MnFeNi2 (I-4m2), uniaxially strained by +0.75% along [100] by DFT-PBEsol (remark: not the ground state; doubtful: the cells may be in different spin or electronic states, so their differences needn't come from the stated change) => average volume per atom 11.2 Å^3/atom
BiPd (P6_3/mmc) by DFT-PBE => average volume per atom 23.2 Å^3/atom; vs experiment: volume = 22.04 Å³/atom (diffraction)
Sr2InNbO6 (Amm2) by SevenNet-0 (machine-learned potential) => average volume per atom 14.5 Å^3/atom; vs experiment: Sr2InNbO6 (P21/c): volume = 13.36 Å³/atom (diffraction)
GeSi2N4 (Pm), at 6 GPa by DFT-PBEsol => average volume per atom 10.8 Å^3/atom
Co2PtAl (Pmmm) by MACE-MPA-0 (machine-learned potential) => average volume per atom 12.8 Å^3/atom
Bi2RuFeO6 (R3), uniaxially strained by +3% along [0001] by SevenNet-l3i5 (machine-learned potential) => average volume per atom 13.0 Å^3/atom
WPtS4 (P-6m2), +1% biaxial strain in the (0001) plane by GFN1-xTB (tight binding) => average volume per atom 16.9 Å^3/atom
K3NbO8 (I-42m), +1.2% biaxial strain in the (100) plane by DFT-r2SCAN => average volume per atom 15.3 Å^3/atom
Pb2TiZrO6 (P4/mmm) by DFT-r2SCAN => average volume per atom 13.3 Å^3/atom
HfHg2 (Fd-3m) by DFT-r2SCAN => average volume per atom 21.4 Å^3/atom
TaRuC2 (P-6) by WC => average volume per atom 11.1 Å^3/atom
Mg4HfTiSe8 (P2221) by DFT-PBEsol => average volume per atom 23.8 Å^3/atom
Ti8CN7 (Cmmm), +3% equibiaxial strain in (001) by GFN1-xTB (tight binding) => average volume per atom 9.6 Å^3/atom
BiI3 (P-31m) by PBE+D3(BJ) => average volume per atom 42.3 Å^3/atom; vs experiment: BiI3 (R-3): volume = 42.23 Å³/atom (diffraction)
TaVO5 (Pmn21), -1.5% biaxial strain in the (100) plane by PET-OMat-S (machine-learned potential) => average volume per atom 13.1 Å^3/atom; vs experiment: unstrained TaVO5 (Pnma): volume = 16.19 Å³/atom (diffraction)
Ge3P4 (P31c) by PET-MAD-S 1.6 (machine-learned potential) => average volume per atom 22.0 Å^3/atom
La2Ni5B2 (R-3m) by DFT-PBE => average volume per atom 13.5 Å^3/atom
Rb6ClBr5 (C2/m) by DFT-r2SCAN => average volume per atom 34.4 Å^3/atom
Ga2AlAs2Sb (Imm2), -0.75% uniaxial strain along [100] by DFT (LDA) => average volume per atom 24.1 Å^3/atom
Ge2Y2Te5 (P-3m1), uniaxially strained by -1.5% along [1-100] by rev-vdW-DF2 => average volume per atom 30.7 Å^3/atom
Fe4Co2PtNi (C2/m) by EAM (force field) => average volume per atom 11.5 Å^3/atom
CaFCl (P4/nmm), -1.5% equibiaxial strain in (001) by r2SCAN+D3(BJ) => average volume per atom 16.7 Å^3/atom; vs experiment: unstrained CaFCl (P4/nmm): volume = 17.23 Å³/atom (diffraction)
Li7SbO6 (R3) by DFT-PBEsol => average volume per atom 9.3 Å^3/atom; vs experiment: volume = 9.05 Å³/atom (diffraction)
SmSbTe (P4/nmm) by DFT-PBE => average volume per atom 30.3 Å^3/atom
rock-salt CdS by DFT-PBE => average volume per atom 20.7 Å^3/atom; vs experiment: CdS (F-43m): volume = 24.81 Å³/atom (diffraction)
La3AgSiS7 (P63), -1.5% biaxial strain in the (0001) plane by DFT-PBE => average volume per atom 22.8 Å^3/atom; vs experiment: unstrained La3AgSiS7 (P63): volume = 22.67 Å³/atom (293 K, diffraction)
Al6P5N (P31m) by DFT-PBE => average volume per atom 18.9 Å^3/atom
NbMoSe2Te2 (P3m1) by rev-vdW-DF2 => average volume per atom 23.5 Å^3/atom
TaNb6P7 (P-6m2) by PET-MAD-S 1.6 (machine-learned potential) => average volume per atom 15.9 Å^3/atom
WC-type CrC by DFT-PBEsol => average volume per atom 8.0 Å^3/atom
Ga4Se3S (P3m1), +1% equibiaxial strain in (0001) by PBE+D3(BJ) => average volume per atom 24.1 Å^3/atom
CuSe (F-43m) by DFT-PBEsol => average volume per atom 19.8 Å^3/atom; vs experiment: CuSe (P63/mmc): volume = 19.31 Å³/atom (diffraction)